Simulation summary

We ran GGA-PBEsol on ZrSi3O8 in C2 and found that its atomic volume is 18 Å^3/atom.

In experiments on unstrained InCrO3 (Pnma), the ordered moment is 2.5 μB (for Cr, 1.5 K, neutron powder diffraction). When InCrO3 in Pna21 (+2.4% biaxial strain in the (100) plane, other dimensions held) is calculated with PW91, the harmonic mean of the directional hole effective masses is 2.433 m0 and the maximum local spin moment is 2.813 μB.

We ran GGA-PBEsol on WMoTe4 in P-3m1 (+1.6% biaxial strain in the (0001) plane, other dimensions held) (remark: doubtful) and found that its average electron effective mass is 0.77 m0.

We ran PET-OMAD-S (machine-learned potential) on GaAlN2 in R-3m and found that its elastic stiffness coefficient c44 is 128.9 GPa, its Poisson's ratio νH in the Hill approximation is 0.239, its longitudinal wave speed cL in a polycrystal is 8.923 km/s, its transverse elastic wave velocity in the polycrystal is 5.227 km/s and its θD^el is 834.0 K.

We ran PET-MAD-S 1.6 (machine-learned potential) on BaSrTi2O6 in Pm and found that its atomic volume is 12 Å^3/atom.

When Pb2FeNbO6 in P4/mmm (-2.4% biaxial strain in the (001) plane) is calculated with GGA-PBE (remark: not the ground state), the net spin moment is 0.4 Bohr magnetons per atom.

We ran GGA-PBE on InGaAs2 in P3m1 and found that its wavenumber of the lowest-lying optical phonon at the Brillouin zone centre (negative if imaginary) is 46.38 1/cm.

When PbZnTe2 in R-3m is calculated with PET-MAD-S 1.6 (machine-learned potential), the atomic volume is 29 Å^3/atom.

We ran HSE06 hybrid DFT on Ga2Al2SbAs3 in Amm2 (+1.5% uniaxial strain along [010]) and found that its calculated lowest direct band-gap energy E_dir is 1.131 eV.

When Sc2Mg in P63/mmc is calculated with r2SCAN meta-GGA, the calculated bandgap energy is 0.0 eV.

We ran PBE+D3(BJ) on HfZrS4 in P2/m (remark: without LO-TO splitting) and found that its ω_max(Γ) is 327 1/cm.

We ran GGA-PBE on BeLa2Sb2S in P-6m2 (remark: doubtful: the gap is so narrow that the bands may be inverted) and found that its harmonic mean of the directional hole effective masses is 0.493 m0.

When β-quartz SiO2 (+1.5% biaxial strain in the (10-10) plane) is calculated with non-SCC DFTB (tight binding), the total energy per atom referenced to zero strain is 3.934 meV/atom and the average in-plane normal stress (+ tensile, − compressive) is 3.223 GPa.

We ran LAK on WVO4 in Cmmm (remark: doubtful: it includes the strain energy of another functional's geometry) and found that its formation enthalpy is -2.5 eV/atom.

When WHfS4 in P3m1 is calculated with GGA-PBE, the electronic DOS in a window of about ±0.2 eV centered on the Fermi energy is 0.266 states/eV per atom.

When H4CoO2BrCl in Cm (spins alternating (001) planes) is calculated with HSE06 hybrid DFT, the net spin moment is 0.0 Bohr magnetons per atom.

We ran AM05 on a sheet of InS (-1.2% uniaxial strain along a shortest lattice vector) and found that its total energy per atom referenced to zero strain is 1.436 meV/atom and its uniaxial stress as force per unit width (positive for tension) is -0.695 N/m.

We ran DFT-LDA on AuCu2 in P-3m1 and found that its wavenumber of the lowest-lying optical phonon at the Brillouin zone centre (negative if imaginary) is 76.82 1/cm.

We ran r2SCAN meta-GGA on L12 ScAl3 (+1.5% biaxial strain in the (001) plane) and found that its atomic volume is 17 Å^3/atom.

When 4H-SiC (+0.75% biaxial strain in the (0001) plane) is calculated with non-SCC DFTB (tight binding), the wavenumber of the lowest-lying optical phonon at the Brillouin zone centre (negative if imaginary) is 200.0 1/cm.

Experimentally, unstrained ZnSe (wurtzite, P63mc) has a = 3.98, c = 6.53 Å and a density of 5.26 g/cm³ (300 K). When wurtzite ZnSe in P63mc (-0.8% uniaxial strain along [0001]) is calculated with GGA-PBE, the a is 4.058 angstrom, the c lattice constant is 6.599 angstrom, the crystallographic density Dx is 5.095 g/cc, the mean nearest-neighbor separation is 2.480 angstrom, the shortest bond length from Zn to its first coordination sphere is 2.480 angstrom and the first-shell Zn bond distance (max.) is 2.482 angstrom.

We ran LAK on a sheet of WO2 and found that its CBM depth below vacuum is 4.9 eV.

When SiGe in Imm2 is calculated with GGA-PBEsol, the isotropic shear modulus μ (Hill approximation) is 53.97 GPa and the Young's modulus (Voigt–Reuss–Hill average) is 131.7 GPa.

When unstrained GeO2 (P42/mnm) is measured, the volume is 9.20 Å³/atom (diffraction). When rutile GeO2 in P42/mnm (-2.4% uniaxial strain along [001]) is calculated with PET-OMAD-S (machine-learned potential), the atomic volume is 9 Å^3/atom.

We ran r2SCAN meta-GGA on SnGe in P63mc (+0.8% uniaxial strain along [11-20]) and found that its total energy per atom referenced to zero strain is 0.549 meV/atom and its uniaxial stress σ (positive in tension) is 0.762 GPa.

In experiments on Nb (Im-3m), the C11 is 245.5 GPa (single crystal, 298 K), the C12 is 134 GPa and the C44 is 29 GPa (bcc, single crystal, 300 K, adiabatic). We ran MACE-MPA-0 (machine-learned potential) on body-centered cubic Nb and found that its elastic stiffness coefficient c11 is 233.4 GPa, its elastic stiffness coefficient c12 is 120.2 GPa and its elastic stiffness coefficient c44 is -16.72 GPa.

We ran GGA-PBE on HfNbCN in R3m and found that its crystallographic density Dx is 10.66 g/cc, its mean nearest-neighbor separation is 2.246 angstrom, its a is 3.194 angstrom, its c lattice constant is 15.74 angstrom and its average of the 6 shortest interatomic distances from the Nb site is 2.252 angstrom.

We ran PBE+D3(BJ) on PdTaNbS6 in Cm (+1.5% uniaxial strain along [010]) and found that its first-shell Ta bond distance (max.) is 2.584 angstrom and its average transverse strain is -0.302 %.

When Pb2CuWO6 in I4/m (+2% uniaxial strain along [001]) is calculated with PET-OMat-S (machine-learned potential), the total energy per atom referenced to zero strain is 1.304 meV/atom and the uniaxial stress σ (positive in tension) is 1.525 GPa.

When Mo3TaS6Se2 in P3m1 is calculated with PBE+D3(BJ), the a is 3.220 angstrom, the c lattice constant is 24.36 angstrom, the crystallographic density Dx is 6.218 g/cc, the mean nearest-neighbor separation is 2.438 angstrom, the shortest bond length from Mo to its first coordination sphere is 2.403 angstrom and the first-shell Mo bond distance (max.) is 2.526 angstrom.

When Fe2Co2N in P4/mmm (at 2.5 GPa) is calculated with GGA-PBE, the (V − V0)/V0 is -1.183 %.

We ran GGA-PBEsol on CoNi2Cu in P2/m (-2.4% biaxial strain in the (010) plane) and found that its atomic volume is 10 Å^3/atom.